Calculated properties

Compound; Space group; Method; Volume [Å³ per atom]; expt.
SnTl2S3; C2/m; rVV10; 28.1; volume 27.15 Å³/atom (diffraction)